Simulation summary

ordered SnS1.25Se0.75 [P3m1, trigonal], -1% isotropic strain within the (0001) plane / PBE+D3(BJ) / volume per atom 23.5 Å3/atom
YInAlN3 [Imm2, orthorhombic] / r²SCAN / volume per atom 12.0 Å3/atom
ordered Sn0.25Ge0.25Si0.5O2 [P3, trigonal], +0.8% isotropic strain within the (0001) plane / GGA-PBE / volume per atom 18.6 Å3/atom
NiFe [Pmmn], +2% biaxial strain in the (001) plane / PET-OMat-S (machine-learned potential) / volume per atom 11.5 Å3/atom [lab value: unstrained NiFe (P4/mmm): volume = 11.49 Å³/atom (diffraction)]
HfTiSi2N4O2 [P1] / GGA-PBE / volume per atom 13.8 Å3/atom
SnWO5 [I4mm, tetragonal], pressurized to 12 GPa / GGA-PBE / volume per atom 17.0 Å3/atom
Fe2Co3Pt3 [P4mm], +0.5% uniaxial strain along [100] / GGA-PBEsol / volume per atom 12.5 Å3/atom
Ge2Pb5C5 [P3m1, trigonal] / rev-vdW-DF2 / volume per atom 18.9 Å3/atom
LiPS3 [C2/m] / SevenNet-l3i5+D3(BJ) (machine-learned potential) / volume per atom 19.5 Å3/atom [lab value: volume = 20.67 Å³/atom (diffraction)]
Li4BaMgSi2 [Pmm2, orthorhombic], -3.6% isotropic strain within the (100) plane / MACE-MPA-0 (machine-learned potential) (remark: doubtful: it relaxed to a cell whose proportions differ from the given one's by over 8%) / volume per atom 19.8 Å3/atom
LiTaO3 [Pnma, orthorhombic] / GGA-PBEsol / volume per atom 10.2 Å3/atom [lab value: LiTaO3 (R3c): volume = 10.57 Å³/atom (293 K, diffraction)]
MgZrBi2 [R-3m] / MACE-MPA-0 (machine-learned potential) / volume per atom 27.5 Å3/atom
CaPbTi2O6 [P4/mmm, tetragonal] / GGA-PBEsol / volume per atom 11.7 Å3/atom
zinc-blende AlAs [F-43m], -4.5% biaxial strain in the (001) plane / GFN1-xTB (tight binding) / volume per atom 20.8 Å3/atom [lab value: unstrained AlAs (F-43m): volume = 22.67 Å³/atom (diffraction)]
HfTi2NbN4 [Pmm2, orthorhombic], pressurized to 3 GPa / GGA-PBE / volume per atom 10.4 Å3/atom
Al2Te3 [R3, rhombohedral] / PET-OMAD-S (machine-learned potential) / volume per atom 30.9 Å3/atom
Sc4InGaN6 [C2/m, monoclinic], -4.5% isotropic strain within the (001) plane / GGA-PBE / volume per atom 11.0 Å3/atom
Li2O [Pn-3m, cubic] / optB88-vdW / volume per atom 12.4 Å3/atom [lab value: Li2O (Fm-3m): volume = 8.22 Å³/atom (diffraction)]
wurtzite BeTe, -1.5% isotropic strain within the (0001) plane / vdW-DF-C09 / volume per atom 21.8 Å3/atom
Ti2TaNbRu4 [P4/mmm] / r²SCAN / volume per atom 15.1 Å3/atom
HgSb [Pbca, orthorhombic] / LDA / volume per atom 28.0 Å3/atom
Fe9Pt2Pd [P4/mmm] / GGA-PBE / volume per atom 13.0 Å3/atom
SrSnO3 [P3m1] / GGA-PBE / volume per atom 14.2 Å3/atom [lab value: SrSnO3 (Pnma): volume = 13.07 Å³/atom (diffraction)]
Hf3SiO8 [Immm] / MACE-MPA-0 (machine-learned potential) / volume per atom 11.5 Å3/atom
KTiZr2O6 [P4/mmm] / MACE-MPA-0 (machine-learned potential) / volume per atom 14.2 Å3/atom
Pr2CN2O2 [P-3m1, trigonal], ε_[11-20] = -0.75%, uniaxial / SevenNet-0 (machine-learned potential) / volume per atom 16.3 Å3/atom
Au [Fm-3m] / GGA-PBE / volume per atom 17.9 Å3/atom [lab value: volume = 16.88 Å³/atom (293 K, diffraction)]
WNiAl3 [I4mm, tetragonal], pressurized to 7.5 GPa / SevenNet-l3i5 (machine-learned potential) / volume per atom 13.3 Å3/atom
CoSb2O6 [P42/mnm] / GGA-PBE / volume per atom 12.2 Å3/atom [lab value: volume = 11.14 Å³/atom (diffraction)]
ordered Ge0.875Si0.125C [P3m1, trigonal], -0.8% isotropic strain within the (0001) plane / rev-vdW-DF2 / volume per atom 12.7 Å3/atom
ordered Hg0.25Zn0.75S [Cm, monoclinic] / MACE-MPA-0 (machine-learned potential) / volume per atom 21.8 Å3/atom
Co3Fe2Ni [Pmm2, orthorhombic] / MACE-MPA-0 (machine-learned potential) / volume per atom 11.3 Å3/atom